DFT results

formula, symmetry, case, theory, remark, highest zone-center phonon [cm⁻¹], lab value
antifluorite Mg₂Pb, -, -, DFT (PBEsol), without LO-TO splitting, 207, -
FeCo2Pd, P4/mmm, -, EAM (force field), without LO-TO splitting, 268, -
tetragonal BaPtSi₃, "I4mm, #107", -1.5% biaxial strain in the (001) plane, DFT (PBEsol), without LO-TO splitting, 353, -
orthorhombic Ca₂MgCo₂, "Immm, #71", -, r2SCAN meta-GGA, doubtful: it relaxed to a cell whose proportions differ from the given one's by over 8%; without LO-TO splitting, 272, -
orthorhombic Hf₃InC, "Cmcm, #63", -, PET-OMat-S (machine-learned potential), without LO-TO splitting, 586, -
cubic FrKAlAgCl₆, "F4̄3m, #216", -, PET-MAD-S 1.6 (machine-learned potential), without LO-TO splitting, 311, -
Mg5ZnS4Te2, P3m1, -, PET-MAD-S 1.6+D3(BJ) (machine-learned potential), without LO-TO splitting, 405, -
rhombohedral HfTa₂SiC₃, "R3m, #160", -, SevenNet-l3i5 (machine-learned potential), without LO-TO splitting, 703, -
ZrPt2Ni, I4/mmm, -, r2SCAN meta-GGA, without LO-TO splitting, 199, -
rhombohedral ZnAlSbSe, "R3m, #160", -, optPBE-vdW, without LO-TO splitting, 332, -
trigonal PbMg₅S₆, "P3m1, #156", -, PET-OMat-S (machine-learned potential), without LO-TO splitting, 380, -
tetragonal TiCoNi₂, "P4/mmm, #123", -, SevenNet-0 (machine-learned potential), without LO-TO splitting, 264, -
SrY2F8, P4/mmm, -, vdW-DF-C09, without LO-TO splitting, 460, -
orthorhombic Ru₃Rh₄Co, "Amm2, #38", -, SevenNet-l3i5 (machine-learned potential), without LO-TO splitting, 225, -
KAgZn2F6, P4/mmm, -, PET-MAD-S 1.6 (machine-learned potential), without LO-TO splitting, 497, -
tetragonal YSc₂InP, "P4/mmm, #123", -, SevenNet-0 (machine-learned potential), without LO-TO splitting, 459, -
tetragonal CaTeSe₂, "P4mm, #99", -, BEEF-vdW, without LO-TO splitting, 134, -
tetragonal IrMn₈, "I4/mmm, #139", -, SevenNet-l3i5 (machine-learned potential), not the ground state; without LO-TO splitting, 353, -
monoclinic In₄SiO₈, "C2/m, #12", -, SevenNet-0 (machine-learned potential), without LO-TO splitting, 882, -
monoclinic Ba₂Ru₃O₈, "C2/m, #12", -, MACE-MPA-0 (machine-learned potential), without LO-TO splitting, 515, -
Zr2NiSi3, Fmmm, -, MACE-MPA-0 (machine-learned potential), without LO-TO splitting, 502, -
CsAuC2, P42/mmc, -, BLYP+D3(BJ), without LO-TO splitting, 1986, "CsAuC2 (P4/mmm): highest zone-centre phonon 1993 cm⁻¹ (powder, Raman)"
tetragonal MnFe₃Se₄, "P4̄2m, #111", -, DFT (PBEsol), without LO-TO splitting, 306, -
orthorhombic Fe₇Pt, "Cmmm, #65", -, MACE-MPA-0 (machine-learned potential), without LO-TO splitting, 257, -